DFT (LDA) predicts that As2 B1 Ga1 [P-4m2] (on the lattice of GaBP2) has a D(E) averaged from about 0.2 eV below to about 0.2 eV above E_F of 0.016 states/eV per atom.

DFT-PBEsol gives rock-salt YS [Fm-3m] (at 4.5 GPa) a D(E) averaged from about 0.2 eV below to about 0.2 eV above E_F of 0.416 states/eV per atom, a ⟨v_F⟩ of 9.395 10⁵ m/s and a melting temperature of 3060 K. When YS (Fm-3m) at ambient pressure is measured, the melting point is 2333 K (quoted from Samsonov's handbook).

AM05 gives Al1 C1 Cr1 Nb1 [P-6m2] (+2.4% biaxial strain in the (11-20) plane) a D(E) averaged from about 0.2 eV below to about 0.2 eV above E_F of 0.723 states/eV per atom.

DFT-PBEsol predicts that Co1 Ge1 Si3 Ti1 [C2] has a D(E) averaged from about 0.2 eV below to about 0.2 eV above E_F of 0.668 states/eV per atom.

DFT-PBEsol predicts that Al2 Ni1 [Cmcm] has a D(E) averaged from about 0.2 eV below to about 0.2 eV above E_F of 0.421 states/eV per atom, an orientationally averaged unscreened plasma frequency of 5.868 eV and a direction-averaged ρλ of 9.872 10⁻¹⁶ Ω m².

LAK gives Ca2 P1 [R-3m] (-0.5% biaxial strain in the (0001) plane) a D(E) averaged from about 0.2 eV below to about 0.2 eV above E_F of 0.444 states/eV per atom and a ⟨v_F⟩ of 3.873 10⁵ m/s.

DFT-PBE gives Cr6ZnGeC2 [P4/mmm] a D(E) averaged from about 0.2 eV below to about 0.2 eV above E_F of 0.981 states/eV per atom.

BLYP predicts that C1 Nb1 [P63/mmc] has a D(E) averaged from about 0.2 eV below to about 0.2 eV above E_F of 0.485 states/eV per atom and a ⟨v_F⟩ of 5.556 10⁵ m/s.

LAK predicts that Ge1 Mg1 Mn1 [P4/nmm] (-1.5% uniaxial strain along [001]) has a D(E) averaged from about 0.2 eV below to about 0.2 eV above E_F of 0.407 states/eV per atom, a spin polarisation near the Fermi level of 0.41 % and a largest local magnetic moment (spin contribution) of 3.405 μ_B. Experimentally, unstrained Ge1 Mg1 Mn1 (P4/nmm) has an ordered moment of 2.9 μB (powder, for Mn, 2 K, neutron diffraction).

DFT-PBEsol predicts that C1 N3 Ta4 [R-3m] (at 5 GPa) has a D(E) averaged from about 0.2 eV below to about 0.2 eV above E_F of 0.357 states/eV per atom.

DFT-PBE predicts that La1 Li1 Sb2 [P4/nmm] (-1.5% biaxial strain in the (001) plane) (remark: doubtful) has a D(E) averaged from about 0.2 eV below to about 0.2 eV above E_F of 0.163 states/eV per atom.

DFT-r2SCAN gives Hf1 Nb1 [Cm] a D(E) averaged from about 0.2 eV below to about 0.2 eV above E_F of 1.292 states/eV per atom.

DFT (LDA) predicts that rock-salt InAs has a D(E) averaged from about 0.2 eV below to about 0.2 eV above E_F of 0.542 states/eV per atom and a ⟨v_F⟩ of 8.890 10⁵ m/s.

DFT-r2SCAN predicts that Heusler Ru2FeSn has a D(E) averaged from about 0.2 eV below to about 0.2 eV above E_F of 0.503 states/eV per atom, a ⟨v_F⟩ of 4.430 10⁵ m/s, a spin polarisation near the Fermi level of 14.10 %, a G_Hill of 100.2 GPa, a Young's modulus (Voigt–Reuss–Hill average) of 261.1 GPa and an elastic stiffness constant C11 of 320.2 GPa.

DFT-PBE predicts that alpha-MnTe [P63/mmc] (remark: not the ground state; doubtful) has a D(E) averaged from about 0.2 eV below to about 0.2 eV above E_F of 0.661 states/eV per atom and a ⟨v_F⟩ of 4.313 10⁵ m/s.

DFT-r2SCAN predicts that Co1 Mn1 Ni3 Pd3 [P-4m2] (-2% biaxial strain in the (001) plane) has a D(E) averaged from about 0.2 eV below to about 0.2 eV above E_F of 0.669 states/eV per atom, a spin polarisation near the Fermi level of -59.91 %, a largest local magnetic moment (spin contribution) of 3.997 μ_B, a strain energy E_s of 9.217 meV atom⁻¹ and an average in-plane stress (σ_xx + σ_yy)/2 (tensile > 0) of -5.930 GPa.

optB86b-vdW gives K1 O3 W1 [Pm-3m] a D(E) averaged from about 0.2 eV below to about 0.2 eV above E_F of 0.208 states/eV per atom.

DFT-PBE predicts that CoCu2 [P-3m1] has a D(E) averaged from about 0.2 eV below to about 0.2 eV above E_F of 0.760 states/eV per atom, a ⟨v_F⟩ of 4.017 10⁵ m/s, a spin polarisation near the Fermi level of -55.70 % and a largest local magnetic moment (spin contribution) of 1.567 μ_B.

DFT-r2SCAN predicts that PtCu3 [P4/mmm] has a D(E) averaged from about 0.2 eV below to about 0.2 eV above E_F of 0.313 states/eV per atom and a ⟨v_F⟩ of 8.594 10⁵ m/s.

optB88-vdW predicts that Cu1 La1 Ni4 [P-6m2] has a D(E) averaged from about 0.2 eV below to about 0.2 eV above E_F of 0.926 states/eV per atom, a spin polarisation near the Fermi level of -29.63 % and a largest local magnetic moment (spin contribution) of 0.157 μ_B.

DFT-PBEsol predicts that a two-dimensional (2D) nanosheet of Se8 V1 W1 Zr2 (+1.2% biaxial strain in its plane) (remark: not the ground state) has a D(E) averaged from about 0.2 eV below to about 0.2 eV above E_F of 0.589 states/eV per atom, a spin polarisation near the Fermi level of 35.88 %, a strain energy E_s of 2.484 meV atom⁻¹ and a mean normal membrane stress (tension positive) of 0.909 N/m.

rSCAN predicts that Mo1 W2 [Fmmm] (+3% uniaxial strain along [100]) has a D(E) averaged from about 0.2 eV below to about 0.2 eV above E_F of 0.484 states/eV per atom.

DFT-PBEsol gives B1 InP a D(E) averaged from about 0.2 eV below to about 0.2 eV above E_F of 0.528 states/eV per atom, a ⟨v_F⟩ of 7.472 10⁵ m/s, a G_Hill of 40.92 GPa, a Young's modulus (Voigt–Reuss–Hill average) of 105.9 GPa, an elastic stiffness constant C11 of 173.6 GPa and an elastic stiffness constant C12 of 41.96 GPa. As measured, InP (F-43m) has a shear modulus of 33 GPa and a Young's modulus of 89 GPa.

rev-vdW-DF2 predicts that Se [Pm-3m] has a D(E) averaged from about 0.2 eV below to about 0.2 eV above E_F of 0.507 states/eV per atom, a ⟨v_F⟩ of 15.95 10⁵ m/s and an energy difference ΔE with respect to the P3221 phase of 118.6 meV atom⁻¹.

DFT (LDA) predicts that Nb4BPS2 [P-3m1] has a D(E) averaged from about 0.2 eV below to about 0.2 eV above E_F of 0.512 states/eV per atom.

DFT-PBEsol gives Al3 Cu1 Ni2 [Pm] (+1.5% biaxial strain in the (100) plane, other dimensions held) a D(E) averaged from about 0.2 eV below to about 0.2 eV above E_F of 0.421 states/eV per atom, a strain energy E_s of 5.250 meV atom⁻¹ and an average in-plane stress (σ_xx + σ_yy)/2 (tensile > 0) of 4.352 GPa.

DFT-PBEsol gives Hf1 Zr3 [Pm-3m] a D(E) averaged from about 0.2 eV below to about 0.2 eV above E_F of 1.401 states/eV per atom and a ⟨v_F⟩ of 4.622 10⁵ m/s.

DFT-PBEsol gives Mn1 V1 [Pm-3m] a D(E) averaged from about 0.2 eV below to about 0.2 eV above E_F of 0.356 states/eV per atom, a ⟨v_F⟩ of 5.128 10⁵ m/s, a G_Hill of 129.7 GPa, a Young's modulus (Voigt–Reuss–Hill average) of 334.6 GPa, an elastic stiffness constant C11 of 534.1 GPa and an elastic stiffness constant C12 of 131.2 GPa.

WC gives Sb2GaP2As [P3m1] (on the lattice of In2GaP2As) a D(E) averaged from about 0.2 eV below to about 0.2 eV above E_F of 0.417 states/eV per atom.

DFT-PBEsol gives Co2 Gd1 Ge2 [I4/mmm] a D(E) averaged from about 0.2 eV below to about 0.2 eV above E_F of 0.705 states/eV per atom and a largest local magnetic moment (spin contribution) of 6.793 μ_B.

DFT-PBE gives BiMnO3 [R3m] (-1% biaxial strain in the (11-20) plane) a D(E) averaged from about 0.2 eV below to about 0.2 eV above E_F of 0.132 states/eV per atom, a spin polarisation near the Fermi level of 99.91 %, a largest local magnetic moment (spin contribution) of 3.673 μ_B, a strain energy E_s of 1.652 meV atom⁻¹ and an average in-plane stress (σ_xx + σ_yy)/2 (tensile > 0) of -1.790 GPa. As measured, unstrained BiMnO3 (monoclinic perovskite, C2) has an ordered moment of 3.2 μB (for Mn, 20 K, neutron powder diffraction).

WC gives Ge1 Ni2 Si1 [Pmc21] (+3% biaxial strain in the (001) plane) a D(E) averaged from about 0.2 eV below to about 0.2 eV above E_F of 0.342 states/eV per atom, a strain energy E_s of 15.73 meV atom⁻¹ and an average in-plane stress (σ_xx + σ_yy)/2 (tensile > 0) of 5.849 GPa.